DFT results

compound, symmetry, functional, remark, net spin moment [Bohr magnetons per atom], experiment
tetragonal Y2Fe14B, "P4_2/mnm, No. 136", revPBE, -, 1.84, "saturation moment per atom 1.85 μB (tetragonal, 4.2 K)"
C15 ZrFe2, "Fd-3m, No. 227", r2SCAN+D3, -, 1.17, saturation moment per atom 1.03 μB (MgCu2 type)
WCl4, C2/m, r2SCAN+D3, -, 0.00, -
tetragonal Mn2B, "I4/mcm, No. 140", HSE06+D3, -, 2.27, -
tetragonal FeGe2, "I4/mcm, No. 140", vdW-DF2, in its own antiferromagnetic order, 0.00, -
Ni, Fm-3m, r2SCAN meta-GGA, -, 0.75, saturation moment per atom 0.6 μB (fcc)
CaCuP2O7, P21/c, HSE06 hybrid DFT, in its own antiferromagnetic order, 0.00, -
cubic MnPd, "Pm-3m, No. 221", AM05, in its own antiferromagnetic order, 0.00, -
monoclinic NiWO4, -, PBE0, in its own antiferromagnetic order, 0.00, -
L21 Co2VGa, -, vdW-DF2, -, 0.50, "saturation moment per atom 0.4825 μB (L2_1 cubic full Heusler, 0 K, vibrating sample magnetometry)"
body-centered cubic V, -, BEEF-vdW, -, 0.00, -
monoclinic CrP4, "C2/c, No. 15", rev-vdW-DF2, -, 0.00, -
L21 Fe2VSn, -, rev-vdW-DF2, in its own antiferromagnetic order, 0.00, -
hexagonal NiS, -, RPBE, in its own antiferromagnetic order, 0.00, -
1T-TiTe2, -, revPBE, it relaxed far from the starting structure, 0.00, -
cubic SmRh2, "Fd-3m, No. 227", r2SCAN0, 4f moments left out, 0.00, "saturation moment per atom 0.11 μB (polycrystal, 2 K, vibrating sample magnetometry at 5 T)"
rhombohedral CoCO3, "R-3c, No. 167", RPBE, in its own antiferromagnetic order, 0.00, -
rhombohedral Ba3Cr2O8, "R-3m, No. 166", r2SCAN meta-GGA, in its own antiferromagnetic order, 0.00, -
tetragonal GdRh2Si2, "I4/mmm, No. 139", BLYP, in its own antiferromagnetic order, 0.00, -
triclinic La4Cu6MnS10, "P-1, No. 2", HSE06 hybrid DFT, in its own antiferromagnetic order, 0.00, -
lacunar spinel GaNb4S8, -, vdW-DF3-opt2, -, 0.00, -
cochromite (CoCr2O4), -, r2SCAN+U, -, 0.43, "saturation moment per atom 0.0257 μB (spinel, 0 K)"
Bi2MnTe4, R-3m, DFT (PBE), in its own antiferromagnetic order, 0.00, -
cubic Ni2TiIn, "Fm-3m, No. 225", r2SCAN0, -, 0.26, -
double perovskite Ba2EuSbO6, -, revPBE, -, 0.60, -
corundum-type Ti2O3, "R-3c, No. 167", r2SCAN+D4, -, 0.00, -
Ni3Si, Pm-3m, DFT-LDA, -, 0.00, -
hexagonal CeNi2Al3, "P6/mmm, No. 191", HSE06 hybrid DFT, -, 0.16, -
tetragonal BaMn2Sb2, "I4/mmm, No. 139", SCAN, in its own antiferromagnetic order, 0.00, -
hexagonal Eu9MgB20O41S2, "P6_3/m, No. 176", r2SCAN meta-GGA, -, 0.78, -
skutterudite LaOs4Sb12, -, BLYP, -, 0.00, -
magnetite (Fe3O4), Fd-3m, revPBE, -, 0.57, "saturation moment per atom 0.586 μB (magnetite, 0 K)"